First-principles data

CsCrTe2 (R-3m), (11-20) surface, 8.3 Å film by r2SCAN+rVV10 -> electron affinity χ 3.33 eV
B2 ZrCo (Pm-3m), neutral Co vacancy, 32-atom cell, Zr-rich by BEEF-vdW (remark: not the ground state; doubtful: it includes the strain energy of another functional's geometry) -> E_f 0.65 eV
Al3In2P2Sb3 (Imm2) by DFT (r2SCAN) -> mean atomic volume 27.6 Å³ per atom
Cd5S2Se3 (Cm), neutral V_S defect (site 2 of 2), supercell of 30 atoms by DD-r2SCANH -> theoretical width of the largest electronic gap close to E_F 1.924 eV, theoretical energy gap between occupied and unoccupied states 1.924 eV
VCoGe (Pnma), (100) slab, 14.9 Å slab by DFT (PBEsol) -> specific surface energy 2.36 J/m²
Fe3Co3Pt2Ni2 (Pm) by hybrid DFT (HSE06) (remark: doubtful: the cells may be in different spin or electronic states, so their differences needn't come from the stated change) -> average DOS within approximately ±0.4 eV of the Fermi level 0.334 states/eV per atom, spin polarisation near the Fermi level -41.76 %, maximum site-projected spin moment 3.295 μB
Sc3Ru2PdIn3 (P-62m), (10-10) slab, 13.2 Å slab by DFT (r2SCAN) -> specific surface energy 1.42 J/m²
CoTi2Ge2 (P4/mbm), (100) slab, 6.1 Å slab by DFT (r2SCAN) -> average DOS within approximately ±0.2 eV of the Fermi level 1.018 states/eV per atom
Co2Ag3Al3 (Cm), (010) slab, 5.7 Å slab by hybrid DFT (HSE06) -> total magnetic moment per atom 0.42 μ_B/atom
MnZn2WO6 (R3), neutral F interstitial, 40-atom cell, from the pure elements by hybrid DFT (HSE06) (remark: not the ground state) -> E_f -0.54 eV
SrFeB (P4/nmm), (100) slab, 3.7 Å slab by optB88-vdW -> average DOS within approximately ±0.2 eV of the Fermi level 0.725 states/eV per atom
Ru2Si (Pnma), Fe_Si defect, 1 in every 8 substituted by optB88-vdW -> average DOS within approximately ±0.4 eV of the Fermi level 0.801 states/eV per atom
Ni5Al2Ge (C2/m) by DFT (r2SCAN) -> average DOS within approximately ±0.4 eV of the Fermi level 0.548 states/eV per atom
AgPd5InSb (I4mm) by PET-OMAD-S (machine-learned potential) -> highest Γ-point phonon frequency of the simulation cell 182.2 cm⁻¹
In5P3Sb2 (C2), (100) surface, 19.4 Å film by hybrid DFT (HSE06) -> theoretical minimum direct energy gap 1.301 eV
Fe4CoPdNi2 (Pm), neutral V_Pd defect (next to 2 Co, 8 Fe and 3 Pd), 48-atom host supercell, chemical potentials taken from the elemental phases by SevenNet-l3i5 (machine-learned potential) -> E_f 2.37 eV
Rh2Ga5 (C2/c), (001) slab, 10.7 Å slab by DFT (r2SCAN) -> vacuum work function 4.24 eV
TeO2 (Ima2) by DFT (r2SCAN) -> theoretical width of the largest electronic gap close to E_F 2.981 eV, theoretical energy gap between occupied and unoccupied states 2.981 eV; vs experimental value: TeO2 (P41212): optical gap = 3.69 eV (from a Tauc plot for an indirect gap, at room temperature, by diffuse reflectance, on a powder)
In2GaP2Sb (Cm), (010) slab, 8.4 Å slab by optB88-vdW -> electron affinity χ 3.99 eV
Sr2AgSn5 (I4mm), Ge_Sn defect (8-fold site), 1 in every 20 substituted by DFT (PBEsol) -> energy of substitution 0.12 eV
HfMoGe (Pnma), (100) slab, 3.5 Å slab by DFT (r2SCAN) -> vacuum work function 3.55 eV
Pd2Ni (I4/mmm), (001) slab, 10.9 Å slab by DFT (PBEsol) -> average nearest-neighbor distance 2.555 Å, slab thickness d between the centres of the outermost atoms 8.811 Å, smallest interatomic separation 2.546 Å
alpha-Ti3AlC2, Pb_Ti defect (6-fold site), 1 in every 24 substituted by DFT (r2SCAN) -> average DOS within approximately ±0.4 eV of the Fermi level 0.285 states/eV per atom
MoBr4 (C2/m), Se_Br defect (site 1 of 3), 1 in every 24 substituted by r2SCAN+rVV10 -> lattice parameter a 12.18 Å, cell length b 6.937 Å, c lattice constant 8.581 Å, average nearest-neighbor distance at the 2-coordinate dopant site 2.398 Å, ΔV_atom/V_atom -0.165 %
In3Se4 (R-3m), 2D slab, 2 ML by rVV10 (remark: doubtful) -> cleavage energy 0.39 J/m²
EuRu2Si2 (I4/mmm) by v2-sregTM -> total magnetic moment per atom 1.38 μ_B/atom
Zr3PdNi3P4 (Pm) by hybrid DFT (HSE06) -> average DOS within approximately ±0.4 eV of the Fermi level 0.180 states/eV per atom
TaCo2Ni (I-4m2), (100) slab, 3.6 Å slab by PBEsol+SOC -> average DOS within approximately ±0.2 eV of the Fermi level 1.233 states/eV per atom, maximum site-projected spin moment 0.760 μB, maximum absolute local orbital moment 0.032 μB
Fr2AgAuCl6 (I4/mmm), (100) surface, 7.2 Å film by hybrid DFT (HSE06) -> specific surface energy 0.09 J/m²
HfZr3Se8 (R-3m), 2D slab, 3 ML by rVV10 -> electron affinity χ 5.38 eV
Ta2AlO6 (P42/mnm) by MACE-MPA-0 (machine-learned potential) -> elastic tensor component C44 111.3 GPa, ν_H 0.298, longitudinal sound velocity v_l (polycrystalline) 6.838 km s⁻¹, shear sound speed (polycrystalline) 3.667 km s⁻¹, elastic-constant Debye temperature T_D 549.0 K
Ni6Au2SnPb11 (Pm) by hybrid DFT (HSE06) -> theoretical electronic band gap 0.00 eV